Simulation summary

PbSnSSe (space group P4/mmm) by SevenNet-l3i5 (machine-learned potential) => volume per atom 27.5 Å³ per atom
rhombohedral GaCo4Mn2Si (space group #166) by DFT (LDA) => calculated bandgap 0.00 eV
tetragonal scandium phosphate (space group #82), biaxially strained by +2.4% in the (001) plane by HSEsol => calculated E_g^dir 6.657 eV
WS3 (space group P4/nmm) by PET-OMAD-S (machine-learned potential) (remark: doubtful: it relaxed to a cell whose proportions differ from the given one's by over 8%) => compression modulus 24 GPa
SrBi2TiO6 (space group P4/mmm) by DFT (LDA) => net magnetization 0.19 μ_B/atom
D8m pentatungsten trisilicide by DFT (LDA) => N(E) within ~0.4 eV of E_F 0.543 states/eV per atom
tetragonal carbon dioxide (space group #136) by r2SCAN+D3(BJ)-ATM => energy difference ΔE with respect to the P6222 phase 820.4 meV per atom
WO3 (space group Pm-3m), +1% biaxial strain in the (001) plane by DFT-PBE => volume per atom 14.4 Å³ per atom [experiment: unstrained WO3 (P21/c): volume 13.24 Å³/atom (diffraction)]
K2GeF6 (space group P-3m1), -1.5% uniaxial strain along [0001] by DFT-PBEsol => a 5.644 Å, c-axis length 4.575 Å, crystallographic density D_x 3.484 g/cm^3, average nearest-neighbor distance 2.042 Å, min. Ge–1NN distance 1.820 Å, maximum first-shell bond length around germanium 1.820 Å [experiment: unstrained K2GeF6 (P-3m1): a = 5.62, c = 4.65 Å (X-ray diffraction), density 3.32 g/cm³]
CaMgTe2 (space group P3m1), +3.6% biaxial strain in the (0001) plane by DFT-PBEsol => frequency of the lowest Γ-point optical mode (negative values denote imaginary frequencies) 35.26 1/cm, average high-frequency dielectric constant 5.090, n_avg (long-wavelength limit, mean over directions) 2.256
trigonal GaIn2Sb3 (space group #156) by DFT (LDA) (remark: doubtful) => N(E) within ~0.2 eV of E_F 0.029 states/eV per atom
rhombohedral NiGaO3 (space group #148) by DFT-PBEsol (remark: not the ground state; doubtful: the run may have ended in a false, metastable or unconverged electronic or spin state) => E_f -1.32 eV/atom
tetragonal LaB2 (space group #139), keeping the LaC2 lattice by DFT-r2SCAN => frequency of the lowest Γ-point optical mode (negative values denote imaginary frequencies) 134.2 1/cm
Mg2HfZrO6 (space group P4/mmm) by MACE-MPA-0 (machine-learned potential) => compression modulus 178 GPa
MnMoN2 (space group P63/mmc) by DFT-PBEsol => N(E) within ~0.2 eV of E_F 0.441 states/eV per atom, highest spin magnetic moment among all atomic sites 2.033 Bohr magnetons
trigonal Pd3Co7 (space group #156) by DFT-PBE => N(E) within ~0.2 eV of E_F 0.940 states/eV per atom, spin polarization P close to the Fermi level -67.43 %, highest spin magnetic moment among all atomic sites 1.899 Bohr magnetons
rhombohedral ordered Zr0.75Ti0.25Zn2 (space group #160), under uniaxial strain of +0.75% in the [0001] direction by DFT-r2SCAN => a 5.137 Å, c-axis length 25.42 Å, crystallographic density D_x 7.241 g/cm^3, average nearest-neighbor distance 2.710 Å, min. Zr–1NN distance 2.971 Å, maximum first-shell bond length around zirconium 3.211 Å
monoclinic Al2CuNi (space group #10), (001) in-plane biaxial strain of +1%, no out-of-plane cell relaxation by DFT-PBE => N(E) within ~0.2 eV of E_F 0.368 states/eV per atom, ⟨v_F⟩ 6.621 10⁵ m/s
monoclinic Ga3In5Se5S3 (space group #6), biaxially strained by +3% in the (001) plane by SevenNet-0+D3(BJ) (machine-learned potential) => volume per atom 27.7 Å³ per atom
trigonal MoWSSe3 (space group #156) by GFN1-xTB (tight binding) => hole conductivity effective mass (directional harmonic mean) 0.835 m₀
rhombohedral RuHgP2 (space group #160), at 3 gigapascals by rev-vdW-DF2 => volume per atom 20.5 Å³ per atom
PtZrTiS6, sheet, +3% biaxial strain in its plane by RPBE => conduction-band effective mass 1.17 m₀
trigonal Al8NAs4Sb3 (space group #156) by DFT (LDA) => N(E) within ~0.4 eV of E_F 0.085 states/eV per atom
As2Te2ClI (space group P3m1) by PET-OMAD-S+D3(BJ) (machine-learned potential) => elastic stiffness c44 20.03 GPa, Voigt-Reuss-Hill Poisson ratio ν_VRH 0.285
cubic CoNaCs2F6 (space group #225), under uniaxial strain of -1% in the [111] direction by DFT-PBEsol (remark: doubtful: the average over energy may be far from the value at the Fermi level itself, and can even change the other way) => N(E) within ~0.2 eV of E_F 0.748 states/eV per atom
monoclinic Rh6ScC2S2 (space group #6) by PW91 => N(E) within ~0.4 eV of E_F 0.580 states/eV per atom
tetragonal ordered In0.5Al0.5P (space group #115), biaxially strained by -1% in the (001) plane by PET-OMAD-S (machine-learned potential) => volume per atom 22.6 Å³ per atom
hexagonal B2NP (space group #187), at 1 gigapascals by PBE+D3 => hole conductivity effective mass (directional harmonic mean) 0.094 m₀
orthorhombic silica (space group #20), biaxially strained by -1.5% in the (100) plane by DFT-PBEsol (remark: doubtful) => hole conductivity effective mass (directional harmonic mean) 2.496 m₀
tetragonal Fe8V4Tb (space group #139) by DFT-PBE => volume per atom 13.0 Å³ per atom
orthorhombic SiZr3O8 (space group #25) by DFT-PBEsol (remark: doubtful: it includes the strain energy of another functional's geometry) => E_f -3.14 eV/atom
tetragonal chromium nitride (space group #139) by DFT (LDA) => volume per atom 8.1 Å³ per atom [experiment: CrN (Fm-3m): volume 8.92 Å³/atom (diffraction)]